PBE0@PBE run on Sr2HfSnO6 (P4/mmm), at 6 GPa finished: theoretical lowest direct bandgap = 6.665 eV
revPBE+D3(BJ) run on cubic Li3Bi (Fm-3m) finished: theoretical lowest direct bandgap = 1.526 eV
HSE06@PBE run on GaAlO3 (R3c) finished: theoretical lowest direct bandgap = 5.757 eV [observed: GaAlO3 (alloy, R-3c): band gap = 6.45 eV (film, XPS energy-loss onset)]
r2SCAN+rVV10 run on Sb2SSeTe (R3m), -1.5% biaxial strain in the (0001) plane finished: theoretical lowest direct bandgap = 0.593 eV
PBE+D3(BJ) run on CdZn3O4 (Cm), +2% [100] uniaxial strain finished: theoretical lowest direct bandgap = 0.433 eV [observed: CdZn3O4 (alloy, P63mc): band gap = 2.46 eV (film, near-band-edge luminescence)]
LDA run on MgZn3O4 (Cm), at 5 GPa finished: theoretical lowest direct bandgap = 1.626 eV [observed: Mg0.25Zn0.75O (alloy, wurtzite, P63mc): band gap = 3.8 eV (film, 300 K, optical absorption)]
HSE06@PBE run on monoclinic InGaO3 (C2/m), -1% uniaxial strain along [010] finished: theoretical lowest direct bandgap = 3.485 eV [observed: unstrained InGaO3 (β-Ga2O3 type, C2/m): band gap = 3.3 eV (approximate)]
r²SCAN run on marcasite FeS2 (Pnnm) finished: theoretical lowest direct bandgap = 1.693 eV
PBE0 run on SiGe (P3m1), +2.4% [11-20] uniaxial strain finished: theoretical lowest direct bandgap = 1.554 eV
GGA-PBE run on In2Si2O7 (C2/m) finished: theoretical lowest direct bandgap = 2.551 eV
HSE06+SOC run on wurtzite AlN (P63mc), at 3 GPa finished: theoretical lowest direct bandgap = 5.518 eV [observed: AlN (2H, P63mc) at ambient pressure: band gap = 6.2 eV (direct)]
HSE03 run on Mg2Cd4Se3Te3 (P3m1) finished: theoretical lowest direct bandgap = 1.169 eV
HSE06@PBE run on rutile HfO2, at 6 GPa finished: theoretical lowest direct bandgap = 5.824 eV [observed: HfO2 (phase not stated) at ambient pressure: smallest direct gap = 5.9 eV]
HSE06 run on h-GaTe finished: theoretical lowest direct bandgap = 1.175 eV [observed: GaTe (P63/mmc): smallest direct gap = 1.45 eV (film, optical transmission)]
r²SCAN run on Ti2Si3C5 (R3m) finished: theoretical lowest direct bandgap = 0.977 eV
r²SCAN run on wurtzite GaN finished: theoretical lowest direct bandgap = 2.348 eV [observed: band gap = 3.39 eV (2H, direct)]